Compound, Symmetry, Case, Functional, Remark, ΔHf [eV atom⁻¹], lab value
Co3Cu, "P-6m2, hexagonal", -, PET-OMat-S (machine-learned potential), -, 0.07, -
Ti2SiGeO8, Immm, -, r2SCAN meta-GGA, -, -2.79, -
HfO8Ti2Zr, "I-4m2, tetragonal", -, DFT (PBE), -, -3.21, -
Al3As2InSb2, "Pmm2, orthorhombic", -, DFT (PBE), -, -0.25, -
YIn2N3, Immm, -, MACE-MPA-0 (machine-learned potential), -, -0.43, -
calcite-type SrCO3, R-3c, -, DFT-LDA, -, -2.56, SrCO3 (Pnma): formation enthalpy = -1220.1 kJ/mol (298 K)
Ge4ScTa, "F222, orthorhombic", -, RPBE, doubtful: it includes the strain energy of another functional's geometry, -0.26, -
Hf12CoAgBi4, P-62m, -, MS2, doubtful: it includes the strain energy of another functional's geometry, -0.23, -
MoCrSi2, P21, -, DFT-LDA, doubtful: it includes the strain energy of another functional's geometry, -0.29, -
HfSe6Sn2, "C2/m, monoclinic", "2D sheet, 1-layer", PET-OMAD-S+D3(BJ) (machine-learned potential), -, -0.50, -
AsGa4In2P5, "Pm, monoclinic", -, PW91, doubtful: it includes the strain energy of another functional's geometry, -0.32, -
AlGaSeTe, -, 2D sheet, r2SCAN meta-GGA, doubtful: it includes the strain energy of another functional's geometry, -0.59, -
HfTi2Nb2C2N3, Imm2, -, PET-OMat-S (machine-learned potential), -, -1.17, -
Cs2HfTiBr6, P-3m1, -, DFT (PBEsol), -, -1.52, -
ordered Sn0.25Si0.25Ge0.5, "R3m, rhombohedral", -, MACE-MPA-0 (machine-learned potential), -, 0.08, -
MoN2Ta, "P-3m1, trigonal", -, DFT (PBE), -, -0.67, -
beta-MoSi2, "P6222, hexagonal", -, DFT (PBEsol), -, -0.58, "MoSi2 (I4/mmm): formation enthalpy = -132 kJ/mol (298 K, Knudsen effusion)"
C2CoMg2Ni4Rh, "I4/mmm, tetragonal", -, DFT (PBEsol), -, -0.18, -
AlCZr2 MAX phase, "P63/mmc, hexagonal", -, DFT (PBEsol), doubtful: it includes the strain energy of another functional's geometry, -0.72, -
SnMoS2Se2, Pm, -, PBE+D3(BJ), -, -0.37, -
Cs2Mg2Br3I3, P-6m2, -, RPBE, -, -1.50, -
ordered Si0.5Ge0.5, "C2/c, monoclinic", -, MACE-MPA-0 (machine-learned potential), -, 0.01, -
GeSiO4, Pmmm, -, MS2, doubtful: it includes the strain energy of another functional's geometry, -2.13, -
ordered W0.5Mo0.5Te2, "C2/m, monoclinic", "2D sheet, 1-layer", DFT-LDA, doubtful: it includes the strain energy of another functional's geometry, -0.03, -